First-principles data

Measurements on SnIrMn (F-43m) find a = 6.182 Å (diffraction). Within LDA, SnIrMn (space group F-43m) is found to have an a-axis lattice constant of 5.993 Å.
Experimentally, Tm2CdS4 (Fd-3m) has a = 11.1 Å (spinel). Within HSE06+D3, Tm2CdS4 (space group Fd-3m) is found to have an a-axis lattice constant of 10.983 Å.
Experimentally, AgYbGe (P-62m) has a = 7.05, c = 4.14 Å (ZrNiAl type, 298 K). Within HSEsol, AgYbGe (space group P-62m) is found to have an a-axis lattice constant of 6.995 Å and a unit-cell edge length c of 4.380 Å.
Experimentally, Cd4As2Br3 (Pa-3) has a = 12.625 Å (150 K, diffraction). Cd4As2Br3 (space group Pa-3) was studied in AM05, where its a-axis lattice constant equals 12.731 Å.